{"compound": "GeSiO4", "space_group": "Cc", "system": "+0.8% biaxial strain in the (001) plane", "method": "PBE", "volume [Å³ per atom]": 16.3}
{"compound": "CdZnSe2", "space_group": "P3m1", "method": "r2SCAN", "calculated bandgap energy [eV]": 1.25, "measured": "CdZnSe2 (alloy, F-43m): band gap = 2.1 eV (experimental value quoted from Adachi's 2009 compilation)"}
{"compound": "WAsI", "space_group": "P-6m2, #187", "method": "SevenNet-l3i5 (machine-learned potential)", "remark": "doubtful: it includes the strain energy of another functional's geometry", "formation enthalpy [eV atom⁻¹]": 0.24}
{"compound": "intermetallic MgNd2Cu2", "space_group": "P4/mbm, #127", "method": "PBEsol", "volume [Å³ per atom]": 22.2, "measured": "volume = 23.26 Å³/atom (diffraction)"}
{"compound": "SnSe2", "space_group": "I-42d", "system": "on the lattice of SnS2", "method": "r2SCAN", "calculated bandgap energy [eV]": 1.34, "measured": "unstrained SnSe2 (1T layered hexagonal (trigonal), P-3m1): band gap = 1.0 eV (optical absorption)"}
{"compound": "alpha-GeTe", "space_group": "R3m", "method": "PBEsol", "volume [Å³ per atom]": 27.0, "measured": "GeTe (Fm-3m): volume = 27.16 Å³/atom (diffraction)"}
{"compound": "PtPd3Ni2Si3 (platinum palladium nickel silicide)", "space_group": "Amm2, #38", "system": "+1% [100] uniaxial strain", "method": "PET-OMat-S (machine-learned potential)", "volume [Å³ per atom]": 13.5}
{"compound": "In3AlN4 (indium aluminum nitride)", "space_group": "Pm, #6", "method": "PBEsol", "volume [Å³ per atom]": 14.1}
{"compound": "CsPbBr3 (cesium lead bromide)", "space_group": "Amm2, #38", "system": "+2.4% [010] uniaxial strain", "method": "LDA", "directional harmonic mean hole mass ⟨1/mh*⟩⁻¹ [m₀]": 0.205, "measured": "unstrained CsPbBr3 (Pnma): hole mass = 0.26 m_e (angle-resolved photoelectron spectroscopy)"}
{"compound": "alpha-silicon nitride", "space_group": "P31c, #159", "system": "under biaxial strain of -1% in the (11-20) plane", "method": "r2SCAN", "effective mass of electrons [m₀]": 0.67, "measured": "Si3N4 (amorphous): electron mass = 0.5 m_e (film, approximate value)"}
{"compound": "double perovskite strontium magnesium molybdate", "space_group": "I4/m, #87", "method": "PBEsol", "remark": "without LO-TO splitting", "highest phonon wavenumber at q = 0 (without LO–TO splitting) [cm^-1]": 807}
{"compound": "MgV2O4 (magnesium vanadium oxide)", "space_group": "Imma, #74", "system": "shear strain of +3% between the [100] and [001] directions", "method": "PET-OMat-S (machine-learned potential)", "strain energy per atom [meV/atom]": 3.312, "σ_shear [GPa]": 2.869}
{"compound": "W3MoO12 (tungsten molybdenum oxide)", "space_group": "I4mm, #107", "system": "under biaxial strain of +0.5% in the (001) plane", "method": "HSE06@PBE", "calculated smallest valence-to-conduction band gap at the same k-point [eV]": 1.991}
{"compound": "MgSbF5", "space_group": "P21/c, #14", "system": "(010)-plane biaxial strain: +1.6%, cell clamped out of plane", "method": "LDA", "effective mass of electrons [m₀]": 0.88}
{"compound": "NbTi2W3N6", "space_group": "P3m1", "system": "at 7.5 GPa", "method": "r2SCAN", "lattice parameter a [angstrom]": 2.849, "lattice parameter c [angstrom]": 16.86, "ρ_calc [g/cc]": 11.55, "average nearest-neighbor distance [angstrom]": 2.151, "d_min(Ti–first shell) [angstrom]": 2.112, "longest center-to-vertex distance in the Ti coordination polyhedron [angstrom]": 2.115}
{"compound": "intermetallic RuFe2Co", "space_group": "P4/mmm, #123", "method": "SevenNet-0 (machine-learned potential)", "remark": "doubtful: it relaxed to a cell whose proportions differ from the given one's by over 8%", "lowest optical-branch frequency at the BZ center (negative for an imaginary mode) [cm^-1]": 159.4}